{"formula": "Ca2FeWO6", "sg": "R3", "xc": "DFT (r2SCAN)", "cell parameter a [Å]": 5.527, "lattice parameter c [Å]": 13.24}
{"formula": "CaAg5", "sg": "F-43m", "case": "neutral Ca vacancy, 24-atom cell", "xc": "AM05", "remark": "doubtful", "density of states within about 0.4 eV of the Fermi energy [states/eV per atom]": 0.299}
{"formula": "Mo3Ni2N", "sg": "P4132", "xc": "hybrid DFT (HSE06)", "remark": "doubtful: the average over energy may be far from the value at the Fermi level itself, and can even change the other way", "density of states within about 0.4 eV of the Fermi energy [states/eV per atom]": 0.410}
{"formula": "ordered InP0.6As0.4", "sg": "C2", "xc": "hybrid DFT (HSE06)", "remark": "doubtful: it includes the strain energy of another functional's geometry", "E_f [eV atom⁻¹]": -0.34}
{"formula": "orthorhombic In2W3O12", "xc": "PET-MAD-S 1.6 (machine-learned potential)", "cell volume per atom [A^3/atom]": 18.7, "measured": "volume = 18.38 Å³/atom (diffraction)"}
{"formula": "(110)-oriented HfTiMoCu surface", "sg": "P4mm", "case": "film 6.9 angstroms in thickness", "xc": "mTASK", "density of states within about 0.2 eV of the Fermi energy [states/eV per atom]": 0.785}
{"formula": "MnSb2O6", "sg": "P-31m", "case": "neutral Mn interstitial, 27-atom cell", "xc": "r2SCAN+rVV10", "calculated maximum gap around the Fermi energy [eV]": 0.849, "calculated E_LUMO − E_HOMO [eV]": 0.849, "measured": "MnSb2O6 (P321): band gap = 1.78 eV (nanostructure, photoacoustic spectroscopy)"}
{"formula": "spinel Mg2VO4", "case": "gallium on the vanadium site (Ga_V), 1 out of 4", "xc": "DFT (LDA)", "density of states within about 0.4 eV of the Fermi energy [states/eV per atom]": 0.296, "DOS spin polarization near E_F [%]": 81.08, "cell spin magnetic moment [Bohr magnetons]": 2.007, "largest atomic spin magnetic moment [Bohr magnetons]": 0.710}
{"formula": "(110)-oriented Fr2NiCl6 surface", "sg": "Fm-3m", "case": "film 10.9 angstroms in thickness", "xc": "HISS+SOC", "electron affinity χ [eV]": 5.64}
{"formula": "ordered In0.2Ga0.8As0.4Sb0.6", "sg": "F222", "xc": "DFT (r2SCAN)", "cell parameter a [Å]": 6.024, "unit-cell parameter b [Å]": 6.024, "lattice parameter c [Å]": 30.31}
{"formula": "(11-20)-oriented WTiSiC3 surface", "sg": "P3m1", "case": "film 9.5 angstroms in thickness", "xc": "r2SCAN+SOC", "calculated bandgap [eV]": 0.00}
{"formula": "Sc2AuGa3", "sg": "P3m1", "xc": "WC", "density of states within about 0.4 eV of the Fermi energy [states/eV per atom]": 0.323}
{"formula": "B4PAs2Sb", "sg": "R3m", "case": "(11-20) surface, 5.1 Å film", "xc": "DFT (r2SCAN)", "mean nearest-neighbor separation [Å]": 2.021, "distance between the top and bottom atomic planes of the slab [Å]": 4.244, "shortest interatomic distance [Å]": 1.883}
{"formula": "ZrNbSi2Bi2", "sg": "P4mm", "xc": "MS0", "density of states within about 0.4 eV of the Fermi energy [states/eV per atom]": 0.353}
{"formula": "Pt3Sn2SeS9", "sg": "Cm", "case": "2D sheet, 2-layer stack", "xc": "r2SCAN+D3(BJ)", "mean nearest-neighbor separation [Å]": 2.421, "separation of the outermost nuclei along the surface normal [Å]": 8.646, "mean interlayer d-spacing [Å]": 5.613}
{"formula": "La2Pd4Sb3As", "sg": "P-4m2", "case": "neutral Sb-on-Pd antisite (site 3 of 3), 30-atom cell, from the pure elements", "xc": "hybrid DFT (HSE06)", "remark": "doubtful: it includes the strain energy of another functional's geometry", "E_form [eV]": 3.34}
{"formula": "BaRh2In", "sg": "R-3m", "xc": "BEEF-vdW", "density of states within about 0.2 eV of the Fermi energy [states/eV per atom]": 0.758, "average band velocity magnitude at E_F [10⁵ m/s]": 3.581}
{"formula": "(100)-oriented Ag3AsSe4 surface", "sg": "Pmn21", "case": "film 8.0 angstroms in thickness", "xc": "DFT (r2SCAN)", "IP [eV]": 5.13}
{"formula": "CdI2-type SnSe2", "xc": "rev-vdW-DF2", "calculated maximum gap around the Fermi energy [eV]": 0.294, "calculated E_LUMO − E_HOMO [eV]": 0.294, "measured": "band gap = 0.97 eV (trigonal)"}
{"formula": "Ta2WSnS8", "sg": "P1", "case": "phosphorus on the sulfur site (P_S) (site 4 of 8), 1 out of 16", "xc": "rVV10", "cell parameter a [Å]": 3.408, "unit-cell parameter b [Å]": 5.968, "lattice parameter c [Å]": 12.73, "mean distance between the dopant and its 3 nearest neighbours [Å]": 2.556, "change in average atomic volume [%]": 0.911}
{"formula": "ordered In0.5Ga0.5Se", "sg": "Imm2", "xc": "DFT (LDA)", "remark": "doubtful: it includes the strain energy of another functional's geometry", "E_f [eV atom⁻¹]": -0.51}
{"formula": "Zn2Ge3O8", "sg": "C2/m", "xc": "rigid-ion Morse (force field)", "frequency of the lowest Γ-point optical mode (negative values denote imaginary frequencies) [cm-1]": 152.9}
{"formula": "MgHfPt14", "sg": "P4/mmm", "case": "neutral vacant platinum site (Va_Pt) (site 4 of 5), pure-element reservoirs, 32-atom supercell", "xc": "DFT (r2SCAN)", "E_form [eV]": 1.25}
{"formula": "LaRu2In2B", "sg": "P4/mmm", "case": "neutral helium interstitial (He_i), supercell size: 24 atoms", "xc": "DFT (r2SCAN)", "maximum change in position of a host atom [Å]": 0.103}